DFT results

When CaZnAsI (space group No. 25) is calculated with MACE-MPA-0 (machine-learned potential), the atomic volume is 35 Å3/atom.
When KH<sub>2</sub>N (space group No. 82) is calculated with HSE06, the calculated band gap E<sub>g</sub> is 3.0 eV.
We ran rev-vdW-DF2 on Zr2Si3C4Ge (space group R3m) and found that its atomic volume is 14 Å3/atom.
We ran PBEsol on NiSe (space group Fm-3m) (at 3 GPa) and found that its elastic constant C<sub>44</sub> is 16.76 GPa, its VRH Poisson's ratio is 0.377, its longitudinal wave speed c<sub>L</sub> in a polycrystal is 5.016 km s⁻¹, its transverse elastic wave velocity in the polycrystal is 2.230 km s⁻¹ and its Debye temperature derived from elastic moduli is 307.8 K.
We ran PBEsol on CdSnSiGeO<sub>7</sub> (space group No. 1) (+2.4% uniaxial strain along [010]) and found that its CBM effective mass is 0.29 m_e.
When BaHf<sub>3</sub>O<sub>6</sub> (space group No. 155) is calculated with SevenNet-l3i5 (machine-learned potential) (remark: doubtful: it relaxed to a cell whose proportions differ from the given one's by over 8%), the formation enthalpy is -2.9 eV atom⁻¹.
We ran r2SCAN on CuInSnO<sub>4</sub> (space group No. 26) and found that its cell length a is 3.210 Å, its lattice constant b is 5.347 Å, its unit-cell edge length c is 10.25 Å, its crystallographic density D<sub>x</sub> is 6.813 g/cc and its average nearest-neighbour interatomic distance is 2.017 Å.
We ran PBEsol on Ge<sub>2</sub>N<sub>2</sub>O (space group No. 36) and found that its atomic volume is 14 Å3/atom. Experimentally, Ge2N2O (Cmc21) has a volume of 13.68 Å³/atom (diffraction).
We ran rSCAN on a sheet of SnO (remark: doubtful: it relaxed to a cell whose proportions differ from the given one's by over 8%) and found that its harmonic average of the effective mass of holes over crystal directions is 1.092 m_e.
When MoW<sub>3</sub>S<sub>6</sub>Se<sub>2</sub> (space group No. 8) (+0.8% uniaxial strain along [001]) is calculated with PBE+D3(BJ) (remark: doubtful), the CBM effective mass is 0.53 m_e.
When HfZrVN<sub>3</sub> (space group No. 156) is calculated with PBE (remark: doubtful), the cell length a is 3.163 Å, the unit-cell edge length c is 7.546 Å, the crystallographic density D<sub>x</sub> is 9.211 g/cc and the average nearest-neighbour interatomic distance is 2.188 Å.
When Al2AsP (space group P3m1) (+1.5% biaxial strain in the (10-10) plane) is calculated with SevenNet-0 (machine-learned potential) (remark: without LO-TO splitting), the maximum zone-center phonon frequency (no LO-TO splitting) is 370 1/cm.
We ran SevenNet-0 (machine-learned potential) on V<sub>4</sub>AlSe<sub>8</sub> (space group No. 216) and found that its formation enthalpy is -0.8 eV atom⁻¹.
We ran LDA on Mg3SeTe2 (space group Imm2) (+2.25% biaxial strain in the (010) plane) and found that its E<sub>strain</sub> is 5.834 meV per atom and its average of the two in-plane principal stresses (tension taken as positive) is 1.497 GPa.
We ran RPBE on LaInSc<sub>2</sub>O<sub>6</sub> (space group No. 146) and found that its calculated smallest direct gap is 3.027 eV.
When K<sub>2</sub>ClBr (space group No. 166) (+1% biaxial strain in the (0001) plane) is calculated with r2SCAN+D3(BJ), the CBM effective mass is 0.41 m_e.